DFT results

Experimentally, In (I4/mmm) has a volume of 26.02 Å³/atom (diffraction). DFT (LDA) predicts that face-centered tetragonal In has an atomic volume of 24.7 Å³/atom.

MACE-MPA-0 (machine-learned potential) gives the (100) surface of AlCu (C2/m) (11.3 Å film) a specific surface energy of 1.20 J/m2.